{"compound": "Zr4Bi3 intermetallic", "space_group": "I-43d, no. 220", "system": "neutral Zr vacancy, 28 atoms per supercell", "method": "HSE06", "density of states within about 0.4 eV of the Fermi level [states/eV per atom]": 0.599}
{"compound": "tungsten aluminum indium oxide (W2AlInO8)", "space_group": "Pmmm, no. 47", "method": "PBEsol", "volume [Å³/atom]": 11.2}
{"compound": "V2Pd intermetallic", "space_group": "P4/nmm, no. 129", "method": "PET-OMat-S (machine-learned potential)", "lowest optical phonon at the zone centre (negative if imaginary) [cm⁻¹]": 82.53}
{"compound": "Au3Mg4 intermetallic", "space_group": "Fmmm, no. 69", "method": "optB88-vdW", "density of states within about 0.4 eV of the Fermi level [states/eV per atom]": 0.314}
{"compound": "Ti2CoCu3Al2 intermetallic", "space_group": "Pm, no. 6", "system": "neutral Ti vacancy (next to 4 Al, 6 Cu and 4 Ti), 32 atoms per supercell", "method": "PBEsol", "density of states within about 0.4 eV of the Fermi level [states/eV per atom]": 0.657}
{"compound": "La3Fe2N3P2(100)", "space_group": "I4/mmm, no. 139", "system": "thickness t = 5.6 Å", "method": "PBEsol", "calculated band gap [eV]": 0.00}
{"compound": "Ni3AgAl4 intermetallic", "space_group": "P4/mmm, no. 123", "method": "HSE06", "density of states within about 0.2 eV of the Fermi level [states/eV per atom]": 0.241}
{"compound": "NiTeO", "space_group": "P4/nmm", "system": "Pd substituting for Ni, 1 in 8", "method": "PBEsol", "lattice constant a [Å]": 3.706, "lattice constant c [Å]": 7.655, "change in volume per atom [%]": -0.048}
{"compound": "rubidium thallium bromide (Rb2TlBr3)", "space_group": "Immm, no. 71", "system": "(100) slab, thickness t = 9.5 Å", "method": "HSE12", "ionization energy [eV]": 5.88}
{"compound": "Zn3S2Te(010)", "space_group": "Imm2, no. 44", "system": "thickness t = 11.9 Å", "method": "MS1", "ionization energy [eV]": 5.14}
{"compound": "CrNbCN(11-20)", "space_group": "R3m, no. 160", "system": "thickness t = 7.6 Å", "method": "HSE12s", "calculated band gap [eV]": 0.00}
{"compound": "La4AgZn3 intermetallic", "space_group": "P4/mmm, no. 123", "system": "Sc substituting for La (next to 4 Ag, 6 La and 4 Zn), sublattice concentration 1/16", "method": "r2SCAN", "substitution energy [eV]": 0.08}
{"compound": "CoNiAl6", "space_group": "R3m", "method": "EAM (force field)", "remark": "without LO-TO splitting", "top optical phonon [cm-1]": 302}
{"compound": "Y4Cu4O4SeS3", "space_group": "I4mm, no. 107", "method": "HSE06", "volume [Å³/atom]": 15.6}
{"compound": "calcium copper antimonide (Ca2CuSb)", "space_group": "I4/mmm, no. 139", "method": "r2SCAN", "volume [Å³/atom]": 25.6}
{"compound": "Sc5Ni2Bi intermetallic", "space_group": "I4/mcm, no. 140", "system": "neutral Bi vacancy, supercell size: 32 atoms, reference: pure elements", "method": "r2SCAN", "defect formation energy [eV]": 3.01}
{"compound": "InAl5As3Sb3", "space_group": "P3m1", "system": "Ge substituting for Sb (site 3 of 3), 1 in 9", "method": "PET-OMat-S+D3(BJ) (machine-learned potential)", "substitution energy [eV]": 0.53}
{"compound": "Ru2AlGa3", "space_group": "C2", "method": "WC", "remark": "doubtful: it includes the strain energy of another functional's geometry", "energy of formation [eV/atom]": -0.48}
{"compound": "francium scandium selenide (FrScSe2)", "space_group": "P63/mmc, no. 194", "system": "(11-20) slab, thickness t = 4.0 Å", "method": "PBEsol", "electron affinity [eV]": 2.51}
{"compound": "rubidium selenide (Rb2Se5)", "space_group": "C2/m, no. 12", "method": "WC", "volume [Å³/atom]": 30.3, "lab value": "Rb2Se5 (P212121): volume = 32.22 Å³/atom (diffraction)"}
{"compound": "MgRh2Al intermetallic", "space_group": "P4/mmm, no. 123", "system": "(110) slab, thickness t = 6.4 Å", "method": "SCAN+rVV10", "remark": "doubtful", "density of states within about 0.2 eV of the Fermi level [states/eV per atom]": 0.594}
{"compound": "Mn4FePt3", "space_group": "Pmmm", "method": "PBEsol", "calculated band gap [eV]": 0.00}
{"compound": "Mg2Zn2Se3Te(010)", "space_group": "Cm, no. 8", "system": "thickness t = 10.4 Å", "method": "r2SCAN+D3(BJ)", "calculated smallest direct gap [eV]": 2.743}
{"compound": "vanadium bismuth oxide (VBiO3)", "space_group": "Pnma, no. 62", "system": "(100) slab, thickness t = 5.6 Å", "method": "HSE12", "calculated band gap [eV]": 1.21}